BiLiO6Ti2 (Pmm2, no. 25), under uniaxial strain of +1.2% in the [100] direction by DFT (PBE) → distance from Li to its farthest first-shell neighbor 2.030 Å, average Poisson strain -0.605 %
zinc-blende magnesium sulphide by AM05+SOC → calculated smallest direct gap 3.450 eV
Al3Ga5N8 (P3m1, no. 156), under uniaxial strain of +1% in the [1-100] direction by DFT (PBEsol) → electron band mass 0.22 m_0
O4PV (Cmmm, no. 65), -2.4% (001) biaxial strain by DFT (PBEsol) → V/N 8.3 A^3/atom [expt.: unstrained O4PV (Cmcm): volume = 10.65 Å³/atom (diffraction)]
CdSnO3 (cadmium metastannate) (R32, no. 155), under uniaxial strain of +2.25% in the [1-100] direction by DFT (PBEsol) → elastic strain energy 2.470 meV per atom, uniaxial stress (+ tensile, − compressive) 2.787 GPa
CrN3NbV (P-62c, no. 190) by PET-OMat-S (machine-learned potential) → vt (polycrystal) 4.427 km s⁻¹, Debye temperature from elastic wave velocities 680.4 K
Fe2Mn2Ni3Pd (P4mm, no. 99), under uniaxial strain of +1.5% in the [001] direction by DFT (PBEsol) → lattice constant a 2.614 Å, c lattice constant 13.93 Å, crystal density 8.796 g/cm^3, ⟨dNN⟩ 2.503 Å, shortest Fe nearest-neighbour distance 2.474 Å, distance from Fe to its farthest first-shell neighbor 2.648 Å
fergusonite yttrium niobate (C2/c, no. 15), under uniaxial strain of -0.8% in the [100] direction by MACE-MPA-0+D3(BJ) (machine-learned potential) → elastic strain energy 0.394 meV per atom, uniaxial stress (+ tensile, − compressive) -1.276 GPa